DFT results

According to DFT-r2SCAN, Sc<sub>6</sub>Ni<sub>8</sub>Ir<sub>8</sub>Si<sub>7</sub>(331) surface (Fm-3m, #225) (no spin) has a surface energy per unit area of 2.11 J m⁻².
At the r2SCAN+rVV10 level, YPSe<sub>3</sub> (P2<sub>1</sub>/c, #14) shows a density ρ of 4.77 g cm⁻³, an E<sub>compound</sub> − E<sub>competing</sub> phases of 101 meV/atom and a cohesion energy of 4.25 eV/atom.
According to DFT-r2SCAN, TaN<sub>2</sub> (Immm, #71) has a V/N of 12.3 Å³/atom.
According to DFT-r2SCAN, MnCo<sub>5</sub>Al<sub>6</sub> (Cmmm, #65) has a formation energy from the elements of -0.47 eV/atom.
At the DFT-r2SCAN level, YGaMoO<sub>6</sub> (P2<sub>1</sub>/c, #14) shows a formation energy from the elements of -2.61 eV/atom.
At the DFT-r2SCAN level, Ba<sub>2</sub>O(O<sub>2</sub>) (C2/m, #12) shows a formation energy from the elements of -2.35 eV/atom.
At the r2SCAN+U level, Fe<sub>6</sub>InRh<sub>5</sub>O<sub>18</sub> (P3, #143) shows an E<sub>compound</sub> − E<sub>competing</sub> phases of 26 meV/atom.
At the r2SCAN+rVV10 level, ReO3-type AlF<sub>3</sub> shows a V/N of 11.6 Å³/atom. Experiment gives AlF3 (R-3c) a volume of 10.90 Å³/atom (diffraction).